Experiment gives Lu3InN (Pm-3m) a volume of 20.39 Å³/atom (diffraction).
Task: estimate the r²SCAN result for antiperovskite Lu₃InN [Pm3̄m, #221].
Answer: volume 20 Å³ per atom

Task: estimate the r²SCAN result for Nb₂W₃ [I4/mmm, #139].
Answer: mean Bader basin volume (Nb) 14.2 Å³ and mean Bader basin volume (W) 18.3 Å³

Task: estimate the r²SCAN result for La₃Ni₄Ga₂ [C2/m, #12].
Answer: formation energy -0.5 eV per atom

Task: estimate the r²SCAN result for Li₂PbRh₂O₆ [C2/m, #12].
Answer: electron mass (at 7° from [10−1]) 0.79 m_e, electron mass (along b) 0.80 m_e and electron mass (at 11° from [101]) 1.1 m_e